First-principles data

| Formula | Space group | Functional | Mean atomic volume at T = 300 K from the PBEsol functional with lattice vibrations [Å³/atom] | measured |
|---|---|---|---|---|
| Tm2GaGe2 | P4/mbm | PBEsol, at 300 K with vibrations | 20.33 | - |
| Mg2Rh5ZnB2 | P4/mbm | PBEsol, at 300 K with vibrations | 12.64 | - |
| Ag6ZnGa | Fm-3m | PBEsol, at 300 K with vibrations | 16.51 | - |
| SrPdH3 | Pm-3m | PBEsol, at 300 K with vibrations | 11.29 | - |
| ordered Hf0.5Zr0.5 | Pnma | PBEsol, at 300 K with vibrations | 22.18 | - |
| La3Te4 | I-43d | PBEsol, at 300 K with vibrations | 31.29 | volume = 31.88 Å³/atom (diffraction) |
| Zr3C2 | Fddd | PBEsol, at 300 K with vibrations | 15.40 | - |
| TbRhIn | P-62m | PBEsol, at 300 K with vibrations | 20.78 | volume = 21.02 Å³/atom (diffraction) |